DFT results

ε-Ag3Sn (Pmmn), +0.8% biaxial strain in the (001) plane / GGA-PBEsol / a-axis length: 4.825 Å / lattice parameter b: 5.978 Å / unit-cell parameter c: 5.079 Å / density: 10.03 g/cm3 / mean nearest-neighbour distance: 2.909 Å / shortest Ag–neighbor distance in the first coordination shell: 2.903 Å [observed: Ag3Sn (Pmmn): a = 2.99, c = 4.81 Å (on the paper's own axes); unstrained Ag3Sn (Pmmn): density = 9.83 g/cm³ (aged filings)]
HfSeTe (P3m1), at 2 GPa / r²SCAN+rVV10 / volume: 26.5 Å^3/atom
TaNbRu2Co2 (Imm2), -1% uniaxial strain along [010] / r²SCAN / volume: 13.9 Å^3/atom
Sn2PtS4Se2 (P3m1) / PBE+D3(BJ) / a-axis length: 3.696 Å / unit-cell parameter c: 16.49 Å / density: 6.119 g/cm3 / mean nearest-neighbour distance: 2.556 Å / shortest Sn–neighbor distance in the first coordination shell: 2.584 Å / largest Sn–ligand distance in the first coordination shell: 2.682 Å
BaZrO3 (I4/mcm), -1.5% uniaxial strain along [001], other dimensions held / rigid-ion Morse (force field) (remark: doubtful: the result may have an error that comes from the set-up or the analysis; without LO-TO splitting) / highest-frequency Γ mode without LO–TO splitting: 899 cm-1 [observed: unstrained BaZrO3 (cubic perovskite, Pm-3m): highest zone-centre phonon = 516 cm⁻¹ (single crystal, infrared reflectivity with Kramers-Kronig analysis)]
ScAlO3 (R3c) / GGA-PBEsol / volume: 9.8 Å^3/atom [observed: ScAlO3 (Pnma): volume = 9.30 Å³/atom (283 K, diffraction)]
Fe2Co2PdNi3 (Pmm2) / PET-OMat-S (machine-learned potential) / volume: 11.6 Å^3/atom
Sr3NiBi3 (Cmce) / GGA-PBE / volume: 35.0 Å^3/atom
Sc3InAlN5 (R3m), +2% biaxial strain in the (0001) plane / PET-OMat-S+D3(BJ) (machine-learned potential) / energy relative to the unstrained structure: 12.15 meV per atom / half-trace of the in-plane stress tensor (compression negative): 8.713 GPa
InGaSe2, sheet / HSE06@PBE (remark: doubtful) / ionization potential: 6.29 eV
GeTeO4 (Cmmm), at 5 GPa / GGA-PBEsol / volume: 11.6 Å^3/atom
ordered In0.625Ga0.375S (P3m1) / MACE-MPA-0+D3(BJ) (machine-learned potential) / volume: 25.1 Å^3/atom
KLaHf2O6 (Amm2) / GGA-PBEsol / m_h* (harmonic average over directions): 1.375 m_e
InGa3P2Sb2 (R3m) / GGA-PBE / enthalpy of formation: -0.21 eV/atom
MoSeTe, ultrathin sheet, +2.4% biaxial strain in its plane / MACE-MPA-0 (machine-learned potential) (remark: without LO-TO splitting) / highest-frequency Γ mode without LO–TO splitting: 292 cm-1
Hf2TiWSi8 (C222) / GGA-PBEsol / density of states within about 0.4 eV of the Fermi energy: 0.305 states/eV per atom
Tl2Pb2FeO6 (I4/mmm) / PET-OMat-S (machine-learned potential) (remark: doubtful: it relaxed to a cell whose proportions differ from the given one's by over 8%) / lowest Γ-point phonon frequency excluding acoustic modes (imaginary reported as negative): -207.2 cm-1
ordered W0.5Mo0.5N (C2/m), +1% uniaxial strain along [010], other dimensions held / GGA-PBE (remark: doubtful: the average over energy may be far from the value at the Fermi level itself, and can even change the other way) / density of states within about 0.4 eV of the Fermi energy: 0.463 states/eV per atom
Lu2Sn2O7 (Fd-3m) / r²SCAN+rVV10 / calculated band gap E_g: 3.47 eV
Al2AsSb (Ima2) / SevenNet-0 (machine-learned potential) / enthalpy of formation: -0.32 eV/atom
rutile VO2 (P42/mnm), -3.6% uniaxial strain along [001] / GGA-PBE / a-axis length: 4.635 Å / unit-cell parameter c: 2.740 Å / density: 4.679 g/cm3 / mean nearest-neighbour distance: 1.907 Å / shortest O–neighbor distance in the first coordination shell: 1.907 Å / largest O–ligand distance in the first coordination shell: 1.952 Å [observed: unstrained VO2 (rutile, P42/mnm): a = 4.555, c = 2.851 Å (metallic phase, above transition temperature); unstrained VO2 (tetragonal, P42/mnm): density = 4.65 g/cm³ (theoretical density)]
TiCo (P-6m2) / DFT-LDA / density of states within about 0.2 eV of the Fermi energy: 1.341 states/eV per atom / mean carrier speed at the Fermi energy: 2.260 10⁵ m/s
ordered W0.25Mo0.75Te2 (P-6m2) / DFT-LDA / CBM effective mass: 0.53 m_e
ordered Si0.5Ge0.5 (R3m), +1.6% biaxial strain in the (0001) plane / PET-MAD-S 1.6 (machine-learned potential) / energy relative to the unstrained structure: 5.867 meV per atom / half-trace of the in-plane stress tensor (compression negative): 2.684 GPa